Within r2SCAN, Ti₃VRu₂Si₄ [Amm2] ([010] axis strained uniaxially by +1.5%) is found to have a density of states within about 0.2 eV of the Fermi level of 0.563 states/eV per atom, a spin polarisation near the Fermi level of -8.66 %, a largest spin moment on one atom of 1.354 μB, an energy relative to the unstrained cell of 3.148 meV/atom and a uniaxial stress, positive in tension of 4.597 GPa.
Rh₃NiGa₂ [P3̄m1] ([11̄00] axis strained uniaxially by -3%) was studied in PBEsol, where its volume equals 12.9 Å³ per atom.
Sc₂In₃Ga₂N₇ [I4mm] was studied in r2SCAN, where its volume equals 11.5 Å³ per atom.
Sc3InAlN5 [R3m] (-0.75% biaxial strain in the (10-10) plane) was studied in r2SCAN, where its volume equals 11.0 Å³ per atom.
tetragonal barium zirconium sulfide was studied in r2SCAN, where its volume equals 25.1 Å³ per atom.
Within CHGNet 0.3.0 (machine-learned potential), Mn2AlB2 MAB phase [Cmmm] (-1% uniaxial strain along [001]) is found to have a volume of 9.2 Å³ per atom. Experimentally, unstrained Mn2AlB2 (Cmmm) has a volume of 9.35 Å³/atom (diffraction).
LaPt2Al2 [P4/nmm] was studied in PBEsol, where its formation energy equals -1.09 eV per atom.
Within r2SCAN, MnRu [Imma] (in the VRu lattice) is found to have a net magnetic moment of 1.79 μB per atom.
Within r2SCAN, CrRh₅ [P4/mmm] is found to have a formation energy of 0.01 eV per atom.
Within r²SCAN+D3(BJ), C₁₂H₁₂S₄ [P2₁/c] (P = 6 GPa) is found to have a longest distance from H to its first shell of neighbours of 1.092 Å and a change in volume of -18.28 %.
Mo₂W₂PdPt₇ [Pmm2] ((001)-plane biaxial strain: -1.5%) was studied in BEEF-vdW, where its density of states within about 0.4 eV of the Fermi level equals 0.567 states/eV per atom.
Within vdW-DF-cx, Mo3Co2Cu3 [R32] (on the lattice of Mo3Rh2Cu3) is found to have a net magnetic moment of 0.12 μB per atom.
Within HSE06+D3, La₂GeCl₂ [R3̄m] ((0001)-plane biaxial strain: +0.8%) is found to have a calculated smallest direct gap of 1.012 eV, a hole mass (harmonic mean over directions) of 0.734 m_e, an energy relative to the unstrained cell of 1.071 meV/atom and a mean in-plane stress, positive in tension of 0.730 GPa.
Within AM05, HfNi₄Zn₂Ge [P4/mmm] is found to have a density of states within about 0.2 eV of the Fermi level of 0.556 states/eV per atom.
MoAg₄ [I4/mmm] (in the MoPt₄ lattice) was studied in vdW-DF-cx, where its calculated band gap equals 0.00 eV.
MnPdPtO6 [P312] was studied in HSE06, where its net magnetic moment equals 0.33 μB per atom.
Within PET-OMAD-S (machine-learned potential), La₂Ni₂O₇ [Fd3̄m] is found to have a shear modulus (Hill average) of 44.30 GPa, a Young's modulus (Hill average) of 120.1 GPa, an elastic constant C11 of 201.2 GPa, an elastic constant C12 of 107.3 GPa, an elastic constant C44 of 42.62 GPa and a Poisson's ratio (Hill average) of 0.356.
Within WC, NpSi2 [C2/c] is found to have a net magnetic moment of 0.00 μB per atom.
C₁₄H₁₆N₂O₆ [P1̄] (P = 8 GPa) was studied in rVV10 (remark: doubtful: the cell isn't fully relaxed), where its volume equals 6.9 Å³ per atom. In experiments on C14H16N2O6 (P-1) at ambient pressure, the volume is 9.51 Å³/atom (298 K, diffraction).
Within rigid-ion Morse (force field), ScZn3AlO6 [R3m] (at 3 GPa) is found to have a volume of 10.8 Å³ per atom.
CsCuBr3 [I4/mmm] was studied in r2SCAN, where its volume equals 30.9 Å³ per atom. As measured, CsCuBr3 (C2221) has a volume of 30.98 Å³/atom (diffraction).
LiLaPt₂Al₂ [P3̄m1] was studied in SCAN+rVV10, where its density of states within about 0.2 eV of the Fermi level equals 0.582 states/eV per atom.
Within PBEsol, TaCo₅Zn₄ [P4/mmm] (remark: without LO-TO splitting) is found to have a highest zone-center phonon frequency of 258 cm⁻¹.
Within MS-B86bl, Pb₄SO₃ [P4̄3m] is found to have a volume of 25.2 Å³ per atom.
MnPtPd₂ [P4/mmm] (in the MnPtNi₂ lattice) was studied in r2SCAN, where its density of states within about 0.2 eV of the Fermi level equals 0.620 states/eV per atom, its mean Fermi velocity equals 4.882 10⁵ m/s, its spin polarisation near the Fermi level equals -1.35 % and its largest spin moment on one atom equals 3.841 μB.
Ni₂Se₃ [R3̄] ((0001)-plane biaxial strain: -1%) was studied in PBEsol, where its volume equals 16.4 Å³ per atom.
Mo₄CrMn₃ [P4/mmm] ((001)-plane biaxial strain: +2%) was studied in PBEsol, where its volume equals 13.2 Å³ per atom.
Within r2SCAN, Mn₁₆PbGe [C2/m] is found to have a mean distance from the Pb site to its 12 nearest neighbours of 2.689 Å.
åkermanite (dicalcium magnesium disilicate) was studied in LDA, where its volume equals 12.1 Å³ per atom. When Ca2MgSi2O7 (P-421m) is measured, the volume is 12.81 Å³/atom (300 K, diffraction).
Cs₂GeBr₄ [I4/mmm] was studied in PBEsol, where its lattice constant a equals 5.481 Å, its lattice constant c equals 17.67 Å, its density equals 4.117 g/cm³ and its mean distance to the nearest neighbour equals 2.988 Å.
Rh₅Ni [P3̄m1] was studied in r2SCAN, where its density of states within about 0.2 eV of the Fermi level equals 1.214 states/eV per atom, its spin polarisation near the Fermi level equals -9.93 % and its largest spin moment on one atom equals 0.904 μB.
Cu₂Ge [Pnma] was studied in PBEsol, where its density of states within about 0.4 eV of the Fermi level equals 0.310 states/eV per atom and its energy relative to the Fm-3m structure equals -96.62 meV/atom.